Formula  Symmetry  Case  Method  Remark  Result  measured
WMoO6  Pmm2  +2.4% biaxial strain in the (001) plane  HSE06@PBE  -  calculated minimum direct energy gap 2.163 eV  -
monoclinic ordered GaP0.5As0.5  #5  -  PBE  -  cell volume per atom 22.2 A^3/atom  -
orthorhombic Ni3Pd  #65  at 16 GPa  MEAM (force field)  -  cell volume per atom 11.3 A^3/atom  -
tetragonal MoCrNi2  #123  -2.4% (001) biaxial strain  PBE  doubtful  mean carrier speed at the Fermi energy 2.827 10⁵ m/s; elastic strain energy 17.20 meV atom⁻¹; mean in-plane stress (negative in compression) -9.913 GPa  -
PdTiGe  P4/nmm  -  PBE  -  formation energy per atom -0.43 eV atom⁻¹  -
rhombohedral YSc2In2N5  #166  -  PBEsol  -  cell volume per atom 12.4 A^3/atom  -
Mg3Zn2Se5  Immm  -  PBEsol  -  formation energy per atom -0.91 eV atom⁻¹  -
columbite titanium dioxide  -  -1% uniaxial strain parallel to [001]  Buckingham (force field)  -  elastic strain energy 0.854 meV atom⁻¹; axial stress under uniaxial loading (tensile positive) -2.740 GPa  -
3C-germanium carbide  -  +2.4% uniaxial strain parallel to [111]  r2SCAN  -  cell volume per atom 12.1 A^3/atom  -
cubic Ti3CrN4  #221  -  PBE  -  net magnetic moment μ 0.29 μB/atom  -
cubic ordered Sn0.5Si0.5O2  #216  -  PBE0  -  calculated minimum direct energy gap 5.632 eV  -
monoclinic TiMo3C4  #12  -0.5% (001) biaxial strain  PBEsol  -  largest Mo–ligand distance in the first coordination shell 2.188 angstrom; relative change in the (001) interplanar spacing 0.309 %  -
tetragonal AuGaTe2  #129  -  PBEsol  doubtful  electronic density of states near the Fermi level (within about 0.2 eV) 0.372 states/eV per atom  -
trigonal NbMoS2Se2  #156  -  LDA  doubtful: it includes the strain energy of another functional's geometry  formation energy per atom -0.97 eV atom⁻¹  -
ZrHfO4  P-4m2  +2% biaxial strain in the (001) plane, other dimensions held  GW (G₀W₀@PBE)  -  calculated minimum direct energy gap 5.599 eV  -
2H-molybdenum ditelluride  #194  -1% (0001) biaxial strain  rev-vdW-DF2  -  cell volume per atom 25.0 A^3/atom  unstrained MoTe2 (P63/mmc): volume 24.96 Å³/atom (diffraction)